Formula & Symmetry & System & Method & Average volume per atom [A^3/atom] & observed \\
\hline
HfTi2Mo3N6 & P3m1 & - & LDA & 9.8 & - \\
hexagonal TiWSi & P-62m, #189 & - & PBEsol & 14.8 & - \\
orthorhombic Nb3MoRu4 & Pmmm, #47 & - & r2SCAN & 15.6 & - \\
tetragonal distrontium rhodate & I4/mmm, #139 & pressure: 5 GPa & PET-OMat-S (machine-learned potential) & 13.5 & - \\
trigonal LaScAl2O6 & P-3m1, #164 & - & r2SCAN & 11.8 & - \\
beta-Ge3N4 & P63/m & -1.2% biaxial strain in the (0001) plane & WC & 12.4 & - \\
hexagonal cadmium selenide & - & - & PET-OMat-S (machine-learned potential) & 29.9 & volume = 28.05 Å³/atom (diffraction) \\
tetragonal CoRhAl2 & P4/mmm, #123 & - & PBEsol & 12.2 & - \\
orthorhombic W3MoSe8 & Imm2, #44 & biaxially strained by +1% in the (001) plane & CHGNet 0.3.0+D3(BJ) (machine-learned potential) & 20.3 & - \\
GdCo2 & F-43m & - & PET-OMat-S (machine-learned potential) & 15.3 & - \\
rhombohedral indium monotelluride & R3m, #160 & - & LDA & 34.2 & InTe (Fm-3m): volume = 29.22 Å³/atom (diffraction) \\
monoclinic Ge3SiO8 & P2, #3 & biaxially strained by -2.25% in the (100) plane & PBEsol & 8.6 & - \\
Pd8Pb3Si & P-6m2 & - & PBEsol & 16.8 & - \\
hexagonal Ta2CN & P-6m2, #187 & - & optB88-vdW & 11.2 & - \\
Hf4SSe7 & Cm & -1.2% biaxial strain in the (100) plane & PBE+D3(BJ) & 23.4 & - \\
monoclinic Sn2TeO5 & C2/c, #15 & - & SevenNet-0 (machine-learned potential) & 15.0 & - \\